[DFT-r2SCAN] B1 CdO: shear wave velocity = 2.55 km/s
[rVV10] rock-salt NaBr in Fm-3m: volume per atom = 26 Å³ per atom; vs experiment: volume = 26.65 Å³/atom (305 K, diffraction)
[HSEsol] Cr5Ge3 in I4/mcm: spin magnetic moment μ_S on the chromium atom = 3.46 μ_B
[r2SCAN+D4] scheelite LiGdF4: theoretical minimum direct band gap = 6.59 eV